Computed values

| crystal | space group | system | theory | remark | result | measured |
|---|---|---|---|---|---|---|
| In3Al2P5 | R3m | +0.8% uniaxial strain along [0001] | GGA-PBEsol | - | E_strain 0.556 meV atom⁻¹; stress along the uniaxial loading direction (positive for tension) 0.977 GPa | - |
| BaSrZr₂O₆ | #121 | - | rigid-ion Morse (force field) | without LO-TO splitting | highest phonon wavenumber at q = 0 (without LO–TO splitting) 943 cm-1 | - |
| Tl2SnTe3 | C2/m | +2.4% biaxial strain in the (001) plane, other dimensions held | rev-vdW-DF2 | - | E_strain 6.263 meV atom⁻¹; avg. in-plane stress (+ = tension) 1.103 GPa | - |
| Zn₂SeTe | #115 | - | GGA-PBE | - | average volume per atom 26.6 A^3/atom | - |
| cubic TaC | - | ε_biax = -3% in the (001) plane | DFT-LDA | - | calculated band gap 0.00 eV | - |
| Mg₃As₂ | #224 | - | PBE+D3 | - | calculated minimum direct band gap 0.849 eV | Mg3As2 (cubic, Ia-3): band gap 2.6 eV |
| Cs₂TlGaI₃F₃ | #160 | - | HSE06@PBE | - | calculated band gap 1.92 eV | - |
| Mo₄Se₇Te | #8 | +2% [001] uniaxial strain | rev-vdW-DF2 | - | average volume per atom 21.4 A^3/atom | - |
| GaSnAs₂ | #166 | pressure: 7.5 GPa | r²SCAN+D3(BJ)-ATM | - | average DOS within approximately ±0.2 eV of the Fermi level 0.298 states/eV per atom | - |
| beta-AuCd | - | ε_biax = +1.6% in the (001) plane | revPBE | without LO-TO splitting | highest phonon wavenumber at q = 0 (without LO–TO splitting) 121 cm-1 | - |
| RbIn₃Se₂ | #191 | - | PET-OMAD-S (machine-learned potential) | without LO-TO splitting | highest phonon wavenumber at q = 0 (without LO–TO splitting) 137 cm-1 | - |
| ZrSnS₄ | - | two-dimensional (2D) nanosheet, +3% in-plane uniaxial strain perpendicular to the shortest lattice vector | GGA-PBE | - | EA 6.36 eV | - |
| Mn₂ZnS₃ | #71 | - | GGA-PBEsol | not the ground state | longest S–neighbour distance in the first coordination sphere 2.503 Å | - |
| AgCu3Co2Sn2 | R3m | - | GGA-PBEsol | - | average volume per atom 14.0 A^3/atom | - |
| In₂AlAs₃ | #119 | - | RPBE | - | calculated minimum direct band gap 0.206 eV | - |
| MgZn₃Se₄ | #8 | - | MACE-MPA-0 (machine-learned potential) | - | bulk modulus 53 GPa | - |
| ThTi₂O₆ | #12 | - | DFT-LDA | - | CBM effective mass 1.72 m₀ | - |
| Cs₂PbSnI₆ | #83 | - | HSE06@PBE | - | calculated band gap 1.25 eV | Cs2PbSnI6 (alloy, Pnma): band gap 1.35 eV (film, optical absorption onset) |
| BiFeO3 | P4mm | +3% biaxial strain in the (001) plane | rev-vdW-DF2 | - | (001) out-of-plane strain -4.411 % | - |
| anti-CdI2-type Ag₂O | - | +4.5% biaxial strain parallel to (0001), zero out-of-plane strain | r²SCAN | - | frequency of the lowest Γ-point optical mode (negative values denote imaginary frequencies) 106.2 cm-1 | - |
| PdPtAu2 | P-6m2 | - | r²SCAN | - | E_form 0.00 eV atom⁻¹ | - |
| delafossite AgInO2 | R-3m | -1% biaxial strain in the (0001) plane | GGA-PBEsol | - | average volume per atom 14.4 A^3/atom | unstrained AgInO2 (R-3m): volume 14.63 Å³/atom (diffraction) |
| face-centered cubic Hg | Fm-3m | - | GGA-PBE | - | relative energy E_rel (reference: P6/mmm structure) 16.62 meV atom⁻¹ | - |
| Al₂SiGeO₇ | #8 | - | GGA-PBEsol | - | average volume per atom 10.5 A^3/atom | - |
| Yb2SO | P4/mmm | +2% biaxial strain in the (001) plane, other dimensions held | GGA-PBE | doubtful | average distance from each atom to its closest neighbor 2.636 Å; shortest O–X distance (X in the first shell) 2.636 Å; longest O–neighbour distance in the first coordination sphere 2.672 Å | - |
| AlInN₂ | #8 | ε_biax = +0.75% in the (001) plane | r²SCAN | - | hole effective mass (harmonic mean over directions) 0.452 m₀ | - |
| MgC₁₂ | - | two-dimensional (2D) nanosheet | GGA-PBE | doubtful | electron work function 3.88 eV | - |
| Sc₂GaAlO₆ | #8 | - | PET-OMat-S (machine-learned potential) | - | average volume per atom 11.4 A^3/atom | - |
| MnFe₂Ni₃ | #47 | +1.5% biaxial strain parallel to (100), zero out-of-plane strain | MEAM (force field) | - | E_strain 6.379 meV atom⁻¹; avg. in-plane stress (+ = tension) 5.669 GPa | - |
| Sr2RuTiO6 | P4/mmm | +1.6% biaxial strain in the (001) plane | GGA-PBEsol | doubtful | max. atomic spin moment ms 0.339 μB | - |
| C1b MnNiSb | - | - | revPBE | - | average DOS within approximately ±0.2 eV of the Fermi level 0.288 states/eV per atom; ⟨vF⟩ 7.295 10⁵ m/s; near-EF spin polarization 74.08 %; max. atomic spin moment ms 3.744 μB | ordered moment 3.85 μB (for Mn, XMCD sum rules) |
| TaSF₂ | #123 | +2% biaxial strain parallel to (001), zero out-of-plane strain | GGA-PBEsol | - | average distance from each atom to its closest neighbor 2.132 Å; shortest S–X distance (X in the first shell) 2.333 Å; longest S–neighbour distance in the first coordination sphere 2.333 Å | - |